PtPdGeSi (No. 31) | PET-MAD-S 1.6 (machine-learned potential) | bulk elastic modulus: 149 GPa
GeSi3 (Imm2), (010) surface, 6.4 Å film, hydrogen-capped | HSE06@PBE | E_vac − E_VBM: 4.98 eV
ScBiSb2Te6, sheet | PBE (remark: doubtful) | E_vac − E_VBM: 4.93 eV
SnGeSi2O8 (No. 6) | PBEsol | atomic volume: 9.3 Å3/atom
MoSeTe (No. 8), 2D sheet, 1 layer thick | rev-vdW-DF2 (remark: doubtful) | E_vac − E_VBM: 5.72 eV
Ti4Si3Ge (No. 10), neutral Ti on the Si site (site 2 of 3), 32-site supercell, all Δμ = 0 relative to the elemental phases | PBEsol | ΔEf: 0.83 eV
Ga2AlP3 (I-4m2), (100) surface, 7.7 Å film | HSE06@PBE | calculated electronic band gap: 2.00 eV
corundum-type Ti2O3, (0001) surface, 9.3 Å thick layer | r2SCAN | surface energy γ: 1.84 J/m²
intermetallic GaAl7 (No. 166), (11-20) surface, 5.5 Å thick layer | WC | E_vac − EF: 4.04 eV
sodium lithium niobium oxide NaLiNb2O6 (No. 146), Sn-for-Nb substitution (site 1 of 2), 1 out of 8 | WC (remark: doubtful: it includes the strain energy of another functional's geometry) | ΔE_sub: 6.61 eV
aluminum indium nitride AlInN2 (No. 115) | GW (G₀W₀@PBE) | calculated electronic band gap: 1.96 eV; vs experimental value: Al0.5In0.5N (alloy, wurtzite, P63mc): optical gap 2.56 eV (film, sputtered on sapphire, degenerate n-type 10^20-10^21 cm-3, Burstein-Moss shifted)
GaBP2 (No. 156), (11-20) surface, 7.0 Å thick layer | HSE06@PBE | E_vac − E_VBM: 5.57 eV
thallium oxide Tl2O, neutral O monovacancy in a sheet, supercell size: 36 atoms, chemical potential limit: O-rich | LDA (remark: doubtful: it includes the strain energy of another functional's geometry) | ΔEf: 2.70 eV
strontium ruthenium arsenide SrRu2As2 (No. 139), (100) surface, 4.2 Å thick layer | PBEsol | E_vac − EF: 4.37 eV
rock-salt LaSb | PBE | enthalpy of formation: -1.28 eV/atom; vs experimental value: formation enthalpy -261.1 kJ/mol, or -1.353 eV/atom (300 K, direct-reaction isoperibol calorimetry)
SnGe3S2Se2 (No. 6) | PBE0@PBE | calculated maximum bandgap in the neighbourhood of the Fermi energy: 2.034 eV | calculated occupied-unoccupied gap: 2.034 eV